DFT results

| compound | space group | case | method | remark | result | experiment |
|---|---|---|---|---|---|---|
| KBaTiTaO6 | R3m | - | r²SCAN | - | net magnetic moment 0.00 μB per atom | - |
| TiSi39C40 | No. 6 | - | r²SCAN | - | volume 10.4 Å³ per atom | - |
| HfCs2O3 | No. 63 | (100) surface plane | r²SCAN | - | surface energy 0.34 J/m² | - |
| TiAlScO5 | No. 62 | - | HSE06 | - | calculated band gap 4.85 eV | - |
| KNaGa2O7B2 | No. 163 | - | r²SCAN | - | net magnetic moment 0.00 μB per atom | - |
| PtAc6I10 | No. 2 | - | r2SCAN+rVV10 | - | volume 45.8 Å³ per atom | - |
| CrIn2Te4 | No. 164 | - | r2SCAN+rVV10 | - | volume 32.9 Å³ per atom | - |
| RbPSeS2 | No. 71 | - | r2SCAN+rVV10 | - | shear modulus 8 GPa; Young's modulus 21 GPa | - |
| TaY5N6 | No. 194 | - | r²SCAN | - | density 7.17 g/cm³; energy above competing phases 58 meV/atom; cohesive energy 6.58 eV/atom; states at Fermi level 0.06 per eV per atom | - |
| MoScBaRbO6 | No. 216 | (110) surface plane | r²SCAN | - | surface energy 1.00 J/m² | - |
| ZnCsPH4Br4 | No. 14 | - | HSE06 | - | calculated band gap 5.16 eV | - |
| Mo2C | Pbcn | dilute Er solute | r²SCAN | - | heat of solution of Er on Mo's site -0.03 eV; heat of solution of Er on Mo's site at saturation 1.19 eV; change of volume by one atom of Er on Mo's site 7.5 Å³ | - |
| InSbO3 | No. 62 | - | HSE06+D3 | - | formation energy -1.41 eV per atom | - |
| V3S4 | No. 1 | - | r²SCAN | - | volume 17.9 Å³ per atom | V3S4 (P63/m): volume = 16.99 Å³/atom (295 K, diffraction) |
| AlGaNa2S4 | No. 121 | (110) surface plane | r²SCAN | - | surface energy 0.20 J/m² | - |
| CeHf3O8 | P1 | - | the study of doping limits (r2SCAN, against HSE06's band edges) | - | p-type doping limit above the valence-band top 1.48 eV | - |
| TcSc2Si2 | No. 127 | - | r²SCAN | - | bulk modulus 140 GPa | - |
| SnIn2Cd3Hf2 | No. 47 | - | r²SCAN | - | shear modulus 40 GPa; Young's modulus 105 GPa | - |
| 1T-NbTe2 | - | - | r2SCAN+rVV10 | - | barrier to sliding 2.49 meV/Å²; barrier to sliding, at the harder gap if there are two 2.49 meV/Å² | - |
| InPt4Ce | No. 216 | - | r²SCAN | the magnetic order is undecided | net magnetic moment 0.02 μB per atom | - |
| V2B5 | No. 166 | - | r²SCAN | - | formation energy -0.57 eV per atom | - |
| Al2HgAg3 | No. 187 | (0001) surface plane | r²SCAN | - | work function 4.30 eV | - |
| BiRu3O9 | R-3 | - | r2SCAN+rVV10 | - | volume 12.7 Å³ per atom | - |
| Ni4Sr3 | No. 166 | - | r2SCAN+rVV10 | - | volume 24.2 Å³ per atom | - |
| AlAgS2 | No. 115 | face: (0 0 1) | r2SCAN+rVV10 | - | share of the equilibrium shape on {001} 9 % | - |
| Rb2BiSbTe4 | R-3m | - | r2SCAN+rVV10 | - | formation energy -0.67 eV per atom | - |
| LuPuO4 | I41/amd | - | HSE06 | - | calculated least direct gap 1.66 eV | - |
| V3(PO4)2 | Cmce | - | r2SCAN+U | - | calculated band gap 2.67 eV | - |
| Sn3La4 | No. 220 | elements: metals | r²SCAN | - | energy of the cheapest swap of two unlike atoms 4.29 eV | - |
| La2Na2Cs4H3F9 | No. 221 | (100) surface plane | r²SCAN | - | surface energy 0.35 J/m² | - |
| Mn2MgO4 | No. 141 | - | r²SCAN | - | largest atomic moment 3.24 μB; magnetisation 0.00 T; lead of parallel spins over the best other order -70 meV per magnetic atom | Mn2MgO4 (phase not stated): saturation moment per atom = 0.029 μB (4.2 K, approximate) |
| Ca4Ni3O12 | No. 2 | - | r2SCAN+U+rVV10 | - | density 3.90 g/cm³; energy above competing phases 77 meV/atom | - |